rVV10 gives MgMn2Cl6 (C2/m, #12) (remark: not the ground state) a volume of 22.7 Å3/atom.
PBEsol gives CrNi2Al3 (P4/mmm) (remark: not the ground state) a volume of 12.2 Å3/atom.
SevenNet-0 (machine-learned potential) predicts that ordered In0.5Al0.5As (P3m1, #156) has a volume of 26.5 Å3/atom.
r²SCAN+D3(BJ)-ATM predicts that monoclinic Cu2SiS3 (Cc) (+1.5% biaxial strain in the (001) plane) has a volume of 17.5 Å3/atom.
HSE06+D3 predicts that CSe2 (P4_2/mnm, #136) (at 3 GPa, initial structure P41212) has a volume of 25.1 Å3/atom.
PBEsol predicts that CsRbBr2F4 (R-3m) has a volume of 22.0 Å3/atom.
MACE-MPA-0 (machine-learned potential) gives Au2Ag6Bi (Immm, #71) (under 1.5 GPa) a volume of 19.1 Å3/atom.
PBEsol gives Mg2CdS2Te (Cmc2_1, #36) a volume of 26.1 Å3/atom.
LDA gives MgSc2Ru (P4/mmm) a volume of 19.0 Å3/atom.
PBEsol gives MgV2O4 (R3m, #160) (remark: not the ground state; doubtful) a volume of 10.3 Å3/atom. As measured, MgV2O4 (Fd-3m) has a volume of 10.66 Å³/atom (diffraction).
r²SCAN predicts that V4W4Sn (Imm2) has a volume of 15.3 Å3/atom.
PBEsol predicts that Cs4CdZnGe2 (C2/m) (+3% biaxial strain in the (001) plane) has a volume of 39.3 Å3/atom.
vdW-DF-cx predicts that La2Zr2O7 (Fd-3m, #227) has a volume of 14.2 Å3/atom. As measured, La2Zr2O7 (Fd-3m) has a volume of 14.26 Å³/atom (diffraction).
HSE06+D3(BJ) predicts that C28H16N2 (C2/c, #15) (under 1.5 GPa) has a volume of 9.1 Å3/atom. As measured, C28H16N2 (C2/c) at ambient pressure has a volume of 10.38 Å³/atom (190 K, diffraction).
r²SCAN gives PbHfSe3 (Amm2) a volume of 29.0 Å3/atom.
HSE06 predicts that Na2HI (P4/mmm) has a volume of 27.7 Å3/atom.